Simulation summary

| compound | symmetry | case | method | result | measured |
|---|---|---|---|---|---|
| AgLi2AcBi2 | P-3m1, No. 164 | - | DFT (PBEsol) | formation energy from the elements -0.6 eV/atom | - |
| 2H delafossite AgAlO2 | - | +1.2% equibiaxial strain in (11-20) | hybrid DFT (HSE06) | a 2.910 Å; unit-cell parameter c 12.36 Å; theoretical density 6.166 g/cm3; mean nearest-neighbour distance 1.974 Å; min. Al–1NN distance 1.922 Å; distance from aluminum to the furthest atom in its first coordination sphere 1.945 Å | unstrained AgAlO2 (P63/mmc): a = 2.896, c = 12.219 Å (diffraction) |
| α-Bi2Se3 | - | +1% axial strain in the [11-20] direction | B3PW91 | calculated lowest direct bandgap 1.264 eV | unstrained Bi2Se3 (tetradymite type, R-3m): band gap 0.28 eV |
| Be2CuGaTe4 | I-42m, No. 121 | - | DFT (PBEsol) | elastic constant C13 43.67 GPa; elastic constant C33 88.51 GPa; elastic constant C44 41.82 GPa; Poisson's ratio (Voigt–Reuss–Hill average) 0.266; vL (polycrystal) 4.247 km s⁻¹; isotropic aggregate VS 2.397 km s⁻¹ | - |
| VMo3 | Fm-3m, No. 225 | pressure: 2.5 GPa | hybrid DFT (HSE06) | density of electronic states g(E) within roughly 0.2 eV on either side of the Fermi level 0.398 states/eV per atom; average vF 7.970 10⁵ m/s | - |
| AgAu5In4Sb4 | P-1, No. 2 | under biaxial strain of +1.5% in the (100) plane, other dimensions fixed | vdW-DF | calculated energy gap 0.0 eV | - |
| Cs2KVCl6 | Fm-3m, No. 225 | - | DFT (r2SCAN) | a 10.71 Å; theoretical density 3.072 g/cm3; mean nearest-neighbour distance 2.727 Å | - |
| VMoFe2As4 | Pm, No. 6 | - | DFT (r2SCAN) | density of electronic states g(E) within roughly 0.2 eV on either side of the Fermi level 0.456 states/eV per atom; spin polarization near the Fermi level -15.74 %; maximum local spin moment 2.575 μB | - |
| Hf3ZrCu4 | P4/mmm | - | MACE-MPA-0 (machine-learned potential) | bulk elastic modulus 116 GPa | - |
| In2AlAsSb2 | F222, No. 22 | - | DFT (PBEsol) | volume 24 Å^3/atom | - |
| beta-acetonitrile (C2H3N) | - | pressure: 3 GPa | GW (G0W0 from PBEsol) | calculated energy gap 9.5 eV | - |
| Rb3Cl2Br | P-3m1, No. 164 | - | DFT (PBEsol) | volume 37 Å^3/atom | - |
| perovskite BaSnO3 | - | - | DFT (PBEsol) | volume 14 Å^3/atom | volume 13.87 Å³/atom (diffraction) |
| MoAl5 | P321, No. 150 | - | r2SCAN+rVV10 | density of electronic states g(E) within roughly 0.4 eV on either side of the Fermi level 0.216 states/eV per atom | - |
| ordered HfSe1.25S0.75 | Pm, No. 6 | - | HSE06+D3(BJ) | calculated energy gap 1.0 eV | - |
| RbAuSe | Cmcm, No. 63 | +2% equibiaxial strain in (001) | PET-OMAD-S+D3(BJ) (machine-learned potential) | volume 29 Å^3/atom | unstrained RbAuSe (Cmcm): volume 31.76 Å³/atom (diffraction) |